Simulation summary

PBE run on Hf2PtCu in #123 finished: atomic volume = 17.8 Å^3/atom
GFN1-xTB (tight binding) run on IrNi3Si4 in #9, +1.6% strain applied along the [001] axis finished: atomic volume = 14.3 Å^3/atom
r²SCAN run on Au in Im-3m finished: atomic volume = 17.7 Å^3/atom [measured: Au (Fm-3m): volume 16.96 Å³/atom (diffraction)]
rev-vdW-DF2 run on Ge2SSe in #38 finished: atomic volume = 21.6 Å^3/atom
PBEsol run on ZrTiO4 (zirconium titanate) in #12, +0.8% strain applied along the [010] axis finished: atomic volume = 13.3 Å^3/atom
PBEsol run on β-cristobalite silica in #122, at a pressure of 7.5 GPa (remark: doubtful: it relaxed to a cell whose proportions differ from the given one's by over 8%) finished: atomic volume = 11.0 Å^3/atom [measured: SiO2 (P3221) at ambient pressure: volume 13.03 Å³/atom (diffraction)]
PBE run on Cd5S4Se in #160 finished: atomic volume = 26.9 Å^3/atom
PBE run on TiRuO4 in #65, under biaxial strain of +3% in the (100) plane finished: atomic volume = 11.3 Å^3/atom
PBEsol run on Au3Sb in #25 finished: atomic volume = 19.1 Å^3/atom
PET-OMAD-S (machine-learned potential) run on LuScInN3 in #44 finished: atomic volume = 12.2 Å^3/atom
LDA run on AuGaO2 in #123 finished: atomic volume = 12.5 Å^3/atom
SevenNet-l3i5 (machine-learned potential) run on Pt2Si (diplatinum silicide) in #139 (remark: doubtful) finished: atomic volume = 15.8 Å^3/atom [measured: volume 15.49 Å³/atom (diffraction)]